wurtzite silicon carbide, -1.5% biaxial strain in the (0001) plane; PBEsol on HSE06 bands with spin–orbit coupling (remark: doubtful); 300 K electron mobility averaged within the strain plane: 1370 cm²/Vs; vs experiment: unstrained SiC (4-layer polytype, P63mc): electron mobility = 900 cm²/(V s) (300 K, handbook's upper value for pure samples)